First-principles data

Zn₆AgHf in P4/mmm by DFT-LDA → electronic DOS in a window of about ±0.2 eV centered on the Fermi energy 0.305 states/eV per atom
Fe4Ni3Pt2 in Imm2 by r2SCAN meta-GGA → volume per atom 12.4 A^3/atom
TiZrSi₄ in P-1 by r2SCAN meta-GGA → volume per atom 15.6 A^3/atom
C₉H₄IN₃S₂ in P2₁/c by HSE06+D3 → calculated energy gap 2.33 eV
TiAl₂MnO₆ in R3 by MACE-MPA-0 (machine-learned potential) (remark: not the ground state) → c44 74.26 GPa, Poisson's ratio (Hill) 0.304, polycrystalline longitudinal sound velocity 8.516 km/s, transverse sound velocity v_t of the polycrystalline aggregate 4.519 km/s, Debye temperature from elastic constants 699.4 K
PdS in P63/mmc, -1% biaxial strain in the (0001) plane by DFT (PBEsol) → lowest optical phonon frequency at Γ (imaginary shown as negative) 94.40 cm^-1
Zr3TiSe8 in P-43m by HSE12 (remark: doubtful) → orientationally averaged effective hole mass (harmonic average) 0.575 mₑ
Pd₃CaGe in Imma by HSE06 hybrid DFT (remark: doubtful: it relaxed to a cell whose proportions differ from the given one's by over 8%) → ΔH_f -0.74 eV per atom
Al₂B₆P₂Sb₅As in Cm by DFT (PBEsol) → volume per atom 18.0 A^3/atom
CrVNb₂ in P4/mmm by MACE-MPA-0 (machine-learned potential) → lowest optical phonon frequency at Γ (imaginary shown as negative) 119.0 cm^-1
MoAg₂Br₆ in R-3, +1% uniaxial strain along [11-20] by r²SCAN+rVV10 → unit cell dimension c 17.79 Å, density 5.401 g cm⁻³, average nearest-neighbor distance ⟨d_NN⟩ 2.622 Å, d_min(Ag–first shell) 2.803 Å, longest Ag bond length in the first coordination shell 2.877 Å, avg. transverse strain ε_T -0.374 %
C₇H₃F₂N in P2₁/m by r²SCAN+D4 → volume per atom 11.4 A^3/atom; vs experiment: volume 11.80 Å³/atom (172 K, diffraction)
Cu₂SrGeSe₄ in I-42m by HSE06 hybrid DFT → calculated lowest direct bandgap 1.012 eV
NbW₂ in Cmcm by PET-MAD-S 1.6 (machine-learned potential) → volume per atom 16.7 A^3/atom
GaAlCo₆ in P4/mmm, +1.5% biaxial strain in the (110) plane by DFT (PBEsol) → (110) out-of-plane strain -1.579 %
HfMoZr4N6 in Pm, +2.4% uniaxial strain along [001] by DFT (PBEsol) → electronic DOS in a window of about ±0.4 eV centered on the Fermi energy 0.337 states/eV per atom, strain energy per atom 6.352 meV atom⁻¹, uniaxial stress σ (positive in tension) 7.462 GPa
PbSnFe in Ima2 by PET-OMat-S (machine-learned potential) (remark: without LO-TO splitting) → highest optical phonon frequency at Γ 169 cm^-1
AlAu in P2₁/m by rev-vdW-DF2 → electronic DOS in a window of about ±0.2 eV centered on the Fermi energy 0.236 states/eV per atom
InNbHf₂ in Cmcm by r2SCAN meta-GGA → density 11.37 g cm⁻³, average nearest-neighbor distance ⟨d_NN⟩ 2.921 Å, lattice parameter a 6.503 Å, length of lattice vector b 10.15 Å, unit cell dimension c 4.996 Å, average distance from the In site to its 12 nearest neighbors 3.101 Å
ZrPb₂O₂Se₂ in I4/mmm by r2SCAN meta-GGA → orientationally averaged effective hole mass (harmonic average) 0.281 mₑ, G_VRH 48.60 GPa, Young's modulus (Voigt–Reuss–Hill average) 122.6 GPa, c11 206.3 GPa, c12 89.56 GPa
Ca₄Mg₂As₂BiSb in Cm, +1% uniaxial strain along [001] by r2SCAN meta-GGA → orientationally averaged effective hole mass (harmonic average) 0.458 mₑ
C₁₆H₄Br₄N₄ in P-1, +3.6% biaxial strain in the (100) plane, other dimensions held by HSEsol → calculated lowest direct bandgap 2.410 eV, orientationally averaged effective hole mass (harmonic average) 1.912 mₑ
AuPd₂Pt in P4/mmm, +3% biaxial strain in the (001) plane by DFT-LDA → volume per atom 15.0 A^3/atom
IrFeLaSi₂ in F222, F222 order by r2SCAN meta-GGA → electronic DOS in a window of about ±0.4 eV centered on the Fermi energy 0.470 states/eV per atom, ΔE vs. I-4m2 order -4.029 meV atom⁻¹
AuW₂ in C2/m by DFT (PBEsol) → electronic DOS in a window of about ±0.2 eV centered on the Fermi energy 0.691 states/eV per atom, G_VRH 80.46 GPa, Young's modulus (Voigt–Reuss–Hill average) 218.4 GPa, Poisson's ratio (Hill) 0.357, polycrystalline longitudinal sound velocity 4.328 km/s, transverse sound velocity v_t of the polycrystalline aggregate 2.038 km/s
Ti₄Sn₃SrO₁₂ in Amm2, -1.5% uniaxial strain along [010] by HSE06 hybrid DFT → calculated lowest direct bandgap 2.403 eV
tetragonal tungstia in P4/nmm, +2.25% shear strain between [100] and [001] by DFT-LDA → strain energy per atom 1.361 meV atom⁻¹, shearing stress 1.427 GPa
PbSiO₃ (lead(II) metasilicate) in Pmmn, on the lattice of PbCO3 by LMBJ → orientationally averaged effective hole mass (harmonic average) 1.206 mₑ
TiIr2 in Cmcm by SevenNet-0 (machine-learned potential) (remark: doubtful: it relaxed to a cell whose proportions differ from the given one's by over 8%) → volume per atom 14.7 A^3/atom
Sn₅MgSe₆ in C2/m, +5.4% shear strain between [100] and [010] by HSE06 hybrid DFT → calculated energy gap 0.32 eV
TaYZnSrO₆ in F-43m by r2SCAN meta-GGA (remark: doubtful: two programs disagree under PBEsol) → conduction-band effective mass 0.77 mₑ
ScLu₃Sb₄ in Pm-3m, -1.5% uniaxial strain along [111] by DFT (PBEsol) → uniaxial stress σ (positive in tension) -0.513 GPa